compound & space group & functional & result & lab value \\
\hline
Ga$_2$Sn$_2$O$_5$ & #60 & PET-MAD, harmonic, on a structure that the potential relaxed and DFT didn't & minimum optical mode frequency at Γ from a machine-learning force field (MLFF, imaginary modes negative) 8 cm-1; ML-potential frequency of the top Gamma-point phonon excluding the LO shift 668 cm-1; minimum phonon frequency over cell-doubling q-points with a machine-learned interatomic potential (negative values denote imaginary frequencies) 6 cm-1; wavenumber of the largest imaginary mode from a machine-learned force field (written as negative, 0 if absent) 0 cm-1; phonon ω$_{max}$ (MLIP) 683 cm-1; first moment of the normalised phonon DOS from a machine-learned potential 324 cm-1 & - \\
Zr$_3$BN$_5$ & #55 & PET-MAD, harmonic, on a structure that the potential relaxed and DFT didn't & minimum optical mode frequency at Γ from a machine-learning force field (MLFF, imaginary modes negative) 24 cm-1; ML-potential frequency of the top Gamma-point phonon excluding the LO shift 1093 cm-1; minimum phonon frequency over cell-doubling q-points with a machine-learned interatomic potential (negative values denote imaginary frequencies) 46 cm-1; wavenumber of the largest imaginary mode from a machine-learned force field (written as negative, 0 if absent) 0 cm-1; phonon ω$_{max}$ (MLIP) 1106 cm-1; first moment of the normalised phonon DOS from a machine-learned potential 442 cm-1 & - \\
RbSmGaH$_7$ & #2 & PET-OMat, harmonic, on a structure that the potential relaxed and DFT didn't & minimum optical mode frequency at Γ from a machine-learning force field (MLFF, imaginary modes negative) 14 cm-1; ML-potential frequency of the top Gamma-point phonon excluding the LO shift 1825 cm-1; minimum phonon frequency over cell-doubling q-points with a machine-learned interatomic potential (negative values denote imaginary frequencies) 6 cm-1; wavenumber of the largest imaginary mode from a machine-learned force field (written as negative, 0 if absent) 0 cm-1; phonon ω$_{max}$ (MLIP) 1827 cm-1; first moment of the normalised phonon DOS from a machine-learned potential 680 cm-1 & - \\
Hf$_2$V$_5$Ni$_3$ & #51 & PET-OMat, harmonic, on a structure that the potential relaxed and DFT didn't & minimum optical mode frequency at Γ from a machine-learning force field (MLFF, imaginary modes negative) 25 cm-1; ML-potential frequency of the top Gamma-point phonon excluding the LO shift 275 cm-1; minimum phonon frequency over cell-doubling q-points with a machine-learned interatomic potential (negative values denote imaginary frequencies) -113 cm-1; wavenumber of the largest imaginary mode from a machine-learned force field (written as negative, 0 if absent) -113 cm-1; phonon ω$_{max}$ (MLIP) 281 cm-1 & - \\
FeP$_3$N$_6$ & #96 & PET-OMat, harmonic, on a structure that the potential relaxed and DFT didn't & minimum optical mode frequency at Γ from a machine-learning force field (MLFF, imaginary modes negative) 85 cm-1; ML-potential frequency of the top Gamma-point phonon excluding the LO shift 1118 cm-1; minimum phonon frequency over cell-doubling q-points with a machine-learned interatomic potential (negative values denote imaginary frequencies) 44 cm-1; wavenumber of the largest imaginary mode from a machine-learned force field (written as negative, 0 if absent) 0 cm-1; phonon ω$_{max}$ (MLIP) 1123 cm-1; first moment of the normalised phonon DOS from a machine-learned potential 567 cm-1 & - \\
CuMgMnPtSe4 & P3m1 & PET-OMat, harmonic, on a structure that the potential relaxed and DFT didn't & minimum optical mode frequency at Γ from a machine-learning force field (MLFF, imaginary modes negative) 5 cm-1; ML-potential frequency of the top Gamma-point phonon excluding the LO shift 326 cm-1; minimum phonon frequency over cell-doubling q-points with a machine-learned interatomic potential (negative values denote imaginary frequencies) -52 cm-1; wavenumber of the largest imaginary mode from a machine-learned force field (written as negative, 0 if absent) -52 cm-1; phonon ω$_{max}$ (MLIP) 326 cm-1 & - \\
ZrAg$_4$As$_3$ & #6 & PET-MAD, harmonic, on a structure that the potential relaxed and DFT didn't & minimum optical mode frequency at Γ from a machine-learning force field (MLFF, imaginary modes negative) -13 cm-1; ML-potential frequency of the top Gamma-point phonon excluding the LO shift 255 cm-1; minimum phonon frequency over cell-doubling q-points with a machine-learned interatomic potential (negative values denote imaginary frequencies) -13 cm-1; wavenumber of the largest imaginary mode from a machine-learned force field (written as negative, 0 if absent) -13 cm-1; phonon ω$_{max}$ (MLIP) 255 cm-1 & - \\
Mg$_2$CrBi & #99 & PET-OMat, harmonic, on a structure that the potential relaxed and DFT didn't & minimum optical mode frequency at Γ from a machine-learning force field (MLFF, imaginary modes negative) -4 cm-1; ML-potential frequency of the top Gamma-point phonon excluding the LO shift 326 cm-1; minimum phonon frequency over cell-doubling q-points with a machine-learned interatomic potential (negative values denote imaginary frequencies) -70 cm-1; wavenumber of the largest imaginary mode from a machine-learned force field (written as negative, 0 if absent) -70 cm-1; phonon ω$_{max}$ (MLIP) 326 cm-1 & - \\
Ti$_2$AuGa & #139 & PET-OMat, harmonic, on a structure that the potential relaxed and DFT didn't & minimum optical mode frequency at Γ from a machine-learning force field (MLFF, imaginary modes negative) 113 cm-1; ML-potential frequency of the top Gamma-point phonon excluding the LO shift 238 cm-1; minimum phonon frequency over cell-doubling q-points with a machine-learned interatomic potential (negative values denote imaginary frequencies) 55 cm-1; wavenumber of the largest imaginary mode from a machine-learned force field (written as negative, 0 if absent) 0 cm-1; phonon ω$_{max}$ (MLIP) 253 cm-1; first moment of the normalised phonon DOS from a machine-learned potential 149 cm-1 & - \\
SrCuSb$_2$O$_5$ & #147 & PET-MAD, harmonic, on a structure that the potential relaxed and DFT didn't & minimum optical mode frequency at Γ from a machine-learning force field (MLFF, imaginary modes negative) 18 cm-1; ML-potential frequency of the top Gamma-point phonon excluding the LO shift 689 cm-1; minimum phonon frequency over cell-doubling q-points with a machine-learned interatomic potential (negative values denote imaginary frequencies) 6 cm-1; wavenumber of the largest imaginary mode from a machine-learned force field (written as negative, 0 if absent) 0 cm-1; phonon ω$_{max}$ (MLIP) 690 cm-1; first moment of the normalised phonon DOS from a machine-learned potential 332 cm-1 & - \\
BaLaSbO5 & Pnma & PET-MAD, harmonic, on a structure that the potential relaxed and DFT didn't & minimum optical mode frequency at Γ from a machine-learning force field (MLFF, imaginary modes negative) 52 cm-1; ML-potential frequency of the top Gamma-point phonon excluding the LO shift 704 cm-1; minimum phonon frequency over cell-doubling q-points with a machine-learned interatomic potential (negative values denote imaginary frequencies) 30 cm-1; wavenumber of the largest imaginary mode from a machine-learned force field (written as negative, 0 if absent) 0 cm-1; phonon ω$_{max}$ (MLIP) 710 cm-1; first moment of the normalised phonon DOS from a machine-learned potential 301 cm-1 & - \\
Ti$_2$O$_3$(SO$_4$) & #15 & PET-MAD, harmonic, on a structure that the potential relaxed and DFT didn't & minimum optical mode frequency at Γ from a machine-learning force field (MLFF, imaginary modes negative) 73 cm-1; ML-potential frequency of the top Gamma-point phonon excluding the LO shift 1241 cm-1; minimum phonon frequency over cell-doubling q-points with a machine-learned interatomic potential (negative values denote imaginary frequencies) 50 cm-1; phonon ω$_{max}$ (MLIP) 1241 cm-1 & - \\
Sn$_2$MoO$_4$ & #84 & PET-MAD, harmonic, on a structure that the potential relaxed and DFT didn't & minimum optical mode frequency at Γ from a machine-learning force field (MLFF, imaginary modes negative) 59 cm-1; ML-potential frequency of the top Gamma-point phonon excluding the LO shift 678 cm-1; minimum phonon frequency over cell-doubling q-points with a machine-learned interatomic potential (negative values denote imaginary frequencies) 16 cm-1; wavenumber of the largest imaginary mode from a machine-learned force field (written as negative, 0 if absent) 0 cm-1; phonon ω$_{max}$ (MLIP) 678 cm-1; first moment of the normalised phonon DOS from a machine-learned potential 305 cm-1 & - \\
Sr$_3$NiO$_4$ & #71 & PET-MAD, harmonic, on a structure that the potential relaxed and DFT didn't & minimum optical mode frequency at Γ from a machine-learning force field (MLFF, imaginary modes negative) 73 cm-1; ML-potential frequency of the top Gamma-point phonon excluding the LO shift 574 cm-1; minimum phonon frequency over cell-doubling q-points with a machine-learned interatomic potential (negative values denote imaginary frequencies) 60 cm-1; wavenumber of the largest imaginary mode from a machine-learned force field (written as negative, 0 if absent) 0 cm-1; phonon ω$_{max}$ (MLIP) 574 cm-1; first moment of the normalised phonon DOS from a machine-learned potential 272 cm-1 & - \\
Y2NiSiO6 & I41/acd & PET-OMat, harmonic, on a structure that the potential relaxed and DFT didn't & minimum optical mode frequency at Γ from a machine-learning force field (MLFF, imaginary modes negative) -11 cm-1; ML-potential frequency of the top Gamma-point phonon excluding the LO shift 912 cm-1; minimum phonon frequency over cell-doubling q-points with a machine-learned interatomic potential (negative values denote imaginary frequencies) 13 cm-1; wavenumber of the largest imaginary mode from a machine-learned force field (written as negative, 0 if absent) -11 cm-1; phonon ω$_{max}$ (MLIP) 916 cm-1 & - \\
Bi$_2$O$_3$ & #8 & a learned potential, harmonic, on a structure that the potential relaxed and DFT didn't & minimum optical mode frequency at Γ from a machine-learning force field (MLFF, imaginary modes negative) 64 cm-1; ML-potential frequency of the top Gamma-point phonon excluding the LO shift 517 cm-1; minimum phonon frequency over cell-doubling q-points with a machine-learned interatomic potential (negative values denote imaginary frequencies) -43 cm-1; wavenumber of the largest imaginary mode from a machine-learned force field (written as negative, 0 if absent) -81 cm-1; phonon ω$_{max}$ (MLIP) 603 cm-1 & - \\
Cu$_2$HgSn$_2$O$_4$ & #6 & PET-MAD, harmonic, on a structure that the potential relaxed and DFT didn't & minimum optical mode frequency at Γ from a machine-learning force field (MLFF, imaginary modes negative) -7 cm-1; ML-potential frequency of the top Gamma-point phonon excluding the LO shift 744 cm-1; minimum phonon frequency over cell-doubling q-points with a machine-learned interatomic potential (negative values denote imaginary frequencies) -46 cm-1; wavenumber of the largest imaginary mode from a machine-learned force field (written as negative, 0 if absent) -46 cm-1; phonon ω$_{max}$ (MLIP) 756 cm-1 & - \\
MnInSi & #4 & PET-OMat, harmonic, on a structure that the potential relaxed and DFT didn't & minimum optical mode frequency at Γ from a machine-learning force field (MLFF, imaginary modes negative) 2 cm-1; ML-potential frequency of the top Gamma-point phonon excluding the LO shift 460 cm-1; minimum phonon frequency over cell-doubling q-points with a machine-learned interatomic potential (negative values denote imaginary frequencies) -21 cm-1; wavenumber of the largest imaginary mode from a machine-learned force field (written as negative, 0 if absent) -21 cm-1; phonon ω$_{max}$ (MLIP) 461 cm-1 & - \\
ilmenite-type MgGeO$_3$ & - & a learned potential, harmonic, on a structure that the potential relaxed and DFT didn't & minimum optical mode frequency at Γ from a machine-learning force field (MLFF, imaginary modes negative) 211 cm-1; ML-potential frequency of the top Gamma-point phonon excluding the LO shift 735 cm-1; minimum phonon frequency over cell-doubling q-points with a machine-learned interatomic potential (negative values denote imaginary frequencies) 123 cm-1; wavenumber of the largest imaginary mode from a machine-learned force field (written as negative, 0 if absent) 0 cm-1; phonon ω$_{max}$ (MLIP) 840 cm-1; first moment of the normalised phonon DOS from a machine-learned potential 441 cm-1 & highest zone-centre phonon 719 cm⁻¹ (powder, 293 K, Raman spectroscopy) \\
YBiO & P4/nmm & PET-MAD, harmonic, on a structure that the potential relaxed and DFT didn't & minimum optical mode frequency at Γ from a machine-learning force field (MLFF, imaginary modes negative) -14 cm-1; ML-potential frequency of the top Gamma-point phonon excluding the LO shift 547 cm-1; minimum phonon frequency over cell-doubling q-points with a machine-learned interatomic potential (negative values denote imaginary frequencies) -43 cm-1; wavenumber of the largest imaginary mode from a machine-learned force field (written as negative, 0 if absent) -43 cm-1; phonon ω$_{max}$ (MLIP) 628 cm-1 & - \\
Ca$_2$Pd$_2$O$_5$ & #14 & PET-MAD, harmonic, on a structure that the potential relaxed and DFT didn't & minimum optical mode frequency at Γ from a machine-learning force field (MLFF, imaginary modes negative) 90 cm-1; ML-potential frequency of the top Gamma-point phonon excluding the LO shift 598 cm-1; minimum phonon frequency over cell-doubling q-points with a machine-learned interatomic potential (negative values denote imaginary frequencies) 50 cm-1; wavenumber of the largest imaginary mode from a machine-learned force field (written as negative, 0 if absent) 0 cm-1; phonon ω$_{max}$ (MLIP) 608 cm-1; first moment of the normalised phonon DOS from a machine-learned potential 338 cm-1 & - \\
NiSc$_2$O$_5$ & #12 & PET-MAD, harmonic, on a structure that the potential relaxed and DFT didn't & minimum optical mode frequency at Γ from a machine-learning force field (MLFF, imaginary modes negative) 184 cm-1; ML-potential frequency of the top Gamma-point phonon excluding the LO shift 698 cm-1; minimum phonon frequency over cell-doubling q-points with a machine-learned interatomic potential (negative values denote imaginary frequencies) 80 cm-1; wavenumber of the largest imaginary mode from a machine-learned force field (written as negative, 0 if absent) 0 cm-1; phonon ω$_{max}$ (MLIP) 712 cm-1; first moment of the normalised phonon DOS from a machine-learned potential 406 cm-1 & - \\
Eu$_3$Dy$_2$Si$_3$ & #140 & PET-OMat, harmonic, on a structure that the potential relaxed and DFT didn't & minimum optical mode frequency at Γ from a machine-learning force field (MLFF, imaginary modes negative) -20 cm-1; ML-potential frequency of the top Gamma-point phonon excluding the LO shift 354 cm-1; minimum phonon frequency over cell-doubling q-points with a machine-learned interatomic potential (negative values denote imaginary frequencies) -20 cm-1; wavenumber of the largest imaginary mode from a machine-learned force field (written as negative, 0 if absent) -20 cm-1; phonon ω$_{max}$ (MLIP) 354 cm-1 & - \\
CoNi5Si3 & Amm2 & a learned potential, harmonic, on a structure that the potential relaxed and DFT didn't & minimum optical mode frequency at Γ from a machine-learning force field (MLFF, imaginary modes negative) 145 cm-1; ML-potential frequency of the top Gamma-point phonon excluding the LO shift 418 cm-1; minimum phonon frequency over cell-doubling q-points with a machine-learned interatomic potential (negative values denote imaginary frequencies) 87 cm-1; wavenumber of the largest imaginary mode from a machine-learned force field (written as negative, 0 if absent) 0 cm-1; phonon ω$_{max}$ (MLIP) 428 cm-1; first moment of the normalised phonon DOS from a machine-learned potential 242 cm-1 & - \\